Simulation summary

Calculations on a sheet of SnBi2Te4 with PBEsol yield a heat of formation of -0.21 eV/atom. With SevenNet-0 (machine-learned potential), we obtain for ZnLaYO4 (No. 107) (remark: without LO-TO splitting) a highest phonon wavenumber at q = 0 (without LO–TO splitting) of 650 1/cm. With SevenNet-0 (machine-learned potential), we obtain for Pb2ScNbO6 (P4/mmm) a mean atomic volume of 13.9 Å3/atom. Calculations on B2 RhAl (No. 221) with AM05 yield a mean atomic volume of 13.1 Å3/atom. With HSE06, we obtain for CuAgCr2Ti2S8 (No. 44) (+1% [100] uniaxial strain) a highest spin moment of any atom of 3.033 μB. With PBEsol, we obtain for SbVS4 (No. 156) an electronic DOS in a window of about ±0.2 eV centered on the Fermi energy of 0.496 states/eV per atom, a spin polarisation near the Fermi level of 43.00 % and a highest spin moment of any atom of 1.435 μB. With PBEsol, we obtain for Ba2SnTiO6 (P4/mmm) a lowest ω_opt(Γ) (< 0 if imaginary) of -249.9 1/cm and a mean clamped-ion dielectric constant of 5.515. With LDA, we obtain for ZrTiN2 (P-6m2) a mean atomic volume of 10.3 Å3/atom. Calculations on hcp Ag (under biaxial strain of +2.4% in the (10-10) plane) with LDA yield a mean atomic volume of 16.3 Å3/atom. Measurements on unstrained Ag (P63/mmc) find a volume of 17.81 Å³/atom (diffraction). Calculations on VTiSi2 (No. 65) (with the lattice vectors of HfTiSi2) with vdW-DF-cx yield an electronic DOS in a window of about ±0.2 eV centered on the Fermi energy of 0.821 states/eV per atom. With r2SCAN, we obtain for SrCaHf2O6 (P4mm) a density of 7.009 g/cm3, a nearest-neighbor distance averaged over all atoms of 2.136 Å, a lattice parameter along the a axis of 4.075 Å, a lattice parameter c of 8.284 Å and a mean distance d_avg of the 6 nearest atoms from the Hf site of 2.055 Å. With PET-OMat-S (machine-learned potential), we obtain for SrFePt (Imma) (-1.2% uniaxial strain along [100]) a mean atomic volume of 19.5 Å3/atom.